DFT results

hexagonal Pd5La in #191, +3% biaxial strain in the (0001) plane by PET-MAD-S 1.6 (machine-learned potential) => mean atomic volume 19 Å³ per atom; vs expt.: unstrained Pd5La (P6/mmm): volume = 17.97 Å³/atom (diffraction)
HfZrSiGeO8 in I-4m2 by SevenNet-0 (machine-learned potential) => mean atomic volume 12 Å³ per atom
monoclinic In6P5Sb in #8, +1% uniaxial strain along [100] by GFN1-xTB (tight binding) => mean atomic volume 28 Å³ per atom
tetragonal GaSe in #140 by DFT-r2SCAN => mean atomic volume 24 Å³ per atom; vs expt.: GaSe (P63/mmc): volume = 24.13 Å³/atom (diffraction)
SiGe in R-3m by PET-OMAD-S (machine-learned potential) => mean atomic volume 21 Å³ per atom
In3GaN4 in Pc by DFT-PBEsol => mean atomic volume 14 Å³ per atom
monoclinic NbTaO5 in #6, -1.2% biaxial strain in the (001) plane by DFT-PBEsol => mean atomic volume 14 Å³ per atom
hexagonal Sn4Co3Rh3La in #187 by DFT-PBE => mean atomic volume 18 Å³ per atom
rhombohedral In2NAs in #160 by DFT (LDA) => mean atomic volume 21 Å³ per atom
stannite SnCdCu2Se4 by DFT-PBEsol => mean atomic volume 24 Å³ per atom; vs expt.: volume = 24.26 Å³/atom (diffraction)
orthorhombic Sn4Pd in #68 by DFT-PBEsol => mean atomic volume 24 Å³ per atom; vs expt.: volume = 23.55 Å³/atom (diffraction)
trigonal ZnCdSSe in #156 by DFT-PBEsol => mean atomic volume 24 Å³ per atom
tetragonal GaSb in #123, at 6 GPa by DFT-PBEsol => mean atomic volume 21 Å³ per atom
trigonal GaInAsSb in #156 by DFT-PBEsol => mean atomic volume 29 Å³ per atom
tetragonal MnZrBa2O6 in #123 by r2SCAN+rVV10 (remark: not the ground state) => mean atomic volume 13 Å³ per atom
trigonal Pt6GeSi2 in #157, at 2 GPa by PET-MAD-S 1.6 (machine-learned potential) => mean atomic volume 15 Å³ per atom
trigonal TiS2 in #164 by DFT (LDA) => mean atomic volume 17 Å³ per atom; vs expt.: volume = 18.96 Å³/atom (diffraction)
TaRuN2 in P-6m2 by PET-OMat-S (machine-learned potential) => mean atomic volume 11 Å³ per atom
ThCr2Si2-type Fe2BaAs2, -2.25% biaxial strain in the (110) plane by MACE-MPA-0 (machine-learned potential) => mean atomic volume 19 Å³ per atom; vs expt.: unstrained Fe2BaAs2 (I4/mmm): volume = 20.43 Å³/atom (293 K, diffraction)
orthorhombic PdFeB2 in #38 by DFT (LDA) => mean atomic volume 9 Å³ per atom
24R-SiC in R3m by non-SCC DFTB (tight binding) => mean atomic volume 11 Å³ per atom; vs expt.: volume = 10.37 Å³/atom (24-layer polytype, diffraction)
18R-ZnS, +0.5% uniaxial strain along [0001] by Stillinger-Weber (force field) => mean atomic volume 20 Å³ per atom; vs expt.: unstrained ZnS (P63mc): volume = 19.81 Å³/atom (diffraction)
tetragonal ZrNbO4 in #115, +2.4% biaxial strain in the (001) plane by DFT-PBE => mean atomic volume 12 Å³ per atom
cubic Ba in #229 by LAK => mean atomic volume 68 Å³ per atom; vs expt.: volume = 62.50 Å³/atom (5 K, diffraction)
SiGe9 in Imm2, -1% biaxial strain in the (100) plane by DFT-PBEsol => mean atomic volume 22 Å³ per atom
cubic perovskite AlLaO3 by LAK => mean atomic volume 11 Å³ per atom; vs expt.: volume = 11.11 Å³/atom (diffraction)
trigonal Ge3N4 in #159 by DFT-PBEsol => mean atomic volume 12 Å³ per atom
orthorhombic AgIr in #65 by DFT-PBEsol => mean atomic volume 15 Å³ per atom
alpha-PbCsBr3 by CHGNet 0.3.0 (machine-learned potential) => mean atomic volume 44 Å³ per atom; vs expt.: volume = 40.45 Å³/atom (diffraction)
monoclinic Si4C in #12, at 6 GPa by Tersoff (force field) (remark: doubtful: it relaxed to a cell whose proportions differ from the given one's by over 8%) => mean atomic volume 15 Å³ per atom
Cs2AgInCl6 double perovskite in Fm-3m by MACE-MPA-0 (machine-learned potential) => mean atomic volume 31 Å³ per atom; vs expt.: volume = 28.68 Å³/atom (213 K, diffraction)
tetragonal ZrOS in P4/nmm, +1% biaxial strain in the (001) plane by DFT-PBE => mean atomic volume 14 Å³ per atom; vs expt.: unstrained ZrOS (P213): volume = 15.40 Å³/atom (diffraction)